First-principles data

crystal & space group & method & formation energy [eV atom⁻¹] & experimental value \\
\hline
Ga$_{2}$S$_{3}$ & P-31m, #162 & rev-vdW-DF2 & -0.66 & Ga2S3 (Cc): formation enthalpy = -516 kJ/mol (298 K, thermochemical tables) \\
rhombohedral NaBiF6 & R-3, No. 148 & HSEsol & -2.23 & - \\
BeAl15Hf7O36(AsO4) & P1 & r²SCAN0 & -3.31 & - \\
Nb$_{9}$O & Im-3m, #229 & r²SCAN & -0.41 & - \\
Ag$_{2}$GeS$_{3}$ & Cmc2$_{1}$, #36 & r²SCAN+rVV10 & -0.28 & formation enthalpy = -198 kJ/mol (298 K, EMF) \\
LaPSe$_{4}$ & P2$_{1}$/m, #11 & HSE06+D3 & -1.05 & - \\
Ba$_{4}$GeO & I4mm, #107 & r²SCAN & -1.18 & - \\
Sc$_{3}$Cu$_{2}$ZnN & Fd-3m, #227 & GGA-PBEsol & -0.81 & - \\
CaHf$_{7}$C$_{4}$N$_{4}$ & R3m, #160 & LDA & -1.48 & - \\
rhombohedral BaNiO3 & R-3m, No. 166 & r²SCAN+U & -1.83 & - \\
SrRh & Cmcm, #63 & r²SCAN & -0.24 & - \\
Y$_{3}$Pt & Pnma, #62 & r²SCAN & -0.76 & - \\